At the SevenNet-l3i5+D3(BJ) (machine-learned potential) level, GeO₈SiZn₄ (I4̄) shows a shear modulus (VRH average) of 39.56 GPa, a Young's modulus E in the Hill approximation of 107.3 GPa, a C11 of 150.7 GPa, a C12 of 109.6 GPa, a C13 of 109.4 GPa and a C33 of 166.4 GPa.
According to PET-OMat-S (machine-learned potential), Ga₂IrPtSc₄ (R3̄m) (+0.8% biaxial strain in the (0001) plane) has a strain energy of 1.405 meV/atom and an avg. in-plane stress (+ = tension) of 1.526 GPa.
According to LDA, Bi₂Ga₂GeTe₇ (P3̄m1) has a density of states N(E) averaged over approximately EF ± 0.4 eV of 0.369 states/eV per atom.
At the PBE level, LiBiO3 (R-3) shows a mass per unit volume of 6.716 g/cc, a mean nearest-neighbor separation of 2.116 angstrom, an a-axis lattice constant of 5.534 angstrom, a lattice constant c of 14.76 angstrom and a mean bond length between the Bi site and its 3 nearest neighbours of 2.121 angstrom.
At the PBE+D3(BJ) level, GaInSeTe (P6̄m2) shows a formation energy of -0.35 eV/atom.
At the PBEsol level, CMo₂NTi₂ (Cmmm) shows a density of states N(E) averaged over approximately EF ± 0.2 eV of 0.708 states/eV per atom.
Experimentally, Mg2SiO4 (Pnma) at ambient pressure has a volume of 10.34 Å³/atom (diffraction). According to rigid-ion Morse (force field), forsterite (Mg2SiO4) (Pnma) (at 7.5 GPa) has a volume per atom of 10.0 A^3/atom.
At the RPBE level, BGa₂N₄Sc (P6̄m2) shows a density of states N(E) averaged over approximately EF ± 0.2 eV of 0.189 states/eV per atom.